First-principles data

## Li2YNpO6 [R-3]
DFT (r2SCAN) results
E_form: -2.87 eV atom⁻¹

## CsRbNpCl6 [P-31c]
r2SCAN+rVV10 results
E_form: -2.30 eV atom⁻¹

## C3H7MnNO6 [Pna2_1]
r2SCAN+U+rVV10 results
E_form: -1.00 eV atom⁻¹

## CsLi2SbS4 [I-42m]
r2SCAN+rVV10 results
E_form: -0.99 eV atom⁻¹

## Rb2NaSbCl6 [Fm-3m]
r2SCAN+rVV10 results
E_form: -1.80 eV atom⁻¹

## FrH2Cl3 [C2/c]
r2SCAN+rVV10 results
E_form: -1.23 eV atom⁻¹

## LiZnPO4 (lithium zinc phosphate) [R3]
DFT (r2SCAN) results
E_form: -2.33 eV atom⁻¹

## La6EuOsBr12 [P-1]
r2SCAN+rVV10 results
E_form: -1.95 eV atom⁻¹

## Mo2Pd3Pt [Pmm2]
DFT (r2SCAN) results
E_form: -0.17 eV atom⁻¹

## Zr4CuGa [P4/mcc]
DFT (r2SCAN) results
E_form: -0.30 eV atom⁻¹

## SrLaSbTe [R3m]
r2SCAN+rVV10 results
E_form: -1.71 eV atom⁻¹

## FePt3 [Cmmm]
DFT (r2SCAN) results
E_form: -0.22 eV atom⁻¹
lab value: FePt3 (Pm-3m): formation enthalpy -82.6 kJ/mol (give or take 0.024)

## Nb2RhTe6 [C2/m]
r2SCAN+rVV10 results
E_form: -0.46 eV atom⁻¹

## Zr2Rh2Al [Immm]
DFT (r2SCAN) results
E_form: -0.85 eV atom⁻¹

## NiIrF6 [P-31c]
r2SCAN+U results
E_form: -1.91 eV atom⁻¹

## Ba5MgGa2 [I4/mcm]
DFT (r2SCAN) results
E_form: -0.25 eV atom⁻¹

## Sr6NiAu2 [R-3]
DFT (r2SCAN) results
E_form: -0.32 eV atom⁻¹

## K2AgCu2Cl6 [C2/m]
r2SCAN+U+rVV10 results
E_form: -1.22 eV atom⁻¹

## Am6ZrO12 [R-3]
DFT (r2SCAN) results
E_form: -3.32 eV atom⁻¹

## KNa3Pa2Se6 [C2/m]
r2SCAN+rVV10 results
E_form: -1.54 eV atom⁻¹

## IrTe2Cl [R3m]
r2SCAN+rVV10 results
E_form: -0.41 eV atom⁻¹

## IrSn4 [P3121]
DFT (r2SCAN) results
E_form: -0.17 eV atom⁻¹

## KTl3Mn2Cl9 [P-3m1]
r2SCAN+U+rVV10 results
E_form: -1.41 eV atom⁻¹

## PtP2S6 [R3]
r2SCAN+rVV10 results
E_form: -0.30 eV atom⁻¹

## TiCoZn2 [Pmmn]
DFT (r2SCAN) results
E_form: -0.20 eV atom⁻¹

## TiCuZn2 [P4/mmm]
DFT (r2SCAN) results
E_form: -0.19 eV atom⁻¹

## Er2Ni2Ga [Immm]
DFT (r2SCAN) results
E_form: -0.62 eV atom⁻¹

## AuSn4Sb5 [I4/mmm]
r2SCAN+rVV10 results
E_form: 0.02 eV atom⁻¹

## CdMn2Cl6 [C2/m]
r2SCAN+U+rVV10 results
E_form: -1.54 eV atom⁻¹

## Rh2NiSb [Pmmn]
DFT (r2SCAN) results
E_form: -0.23 eV atom⁻¹

## LiMg4PdAu2 [R-3m]
DFT (r2SCAN) results
E_form: -0.59 eV atom⁻¹

## Cs3CeEr2S6 [C2/m]
r2SCAN+rVV10 results
E_form: -2.15 eV atom⁻¹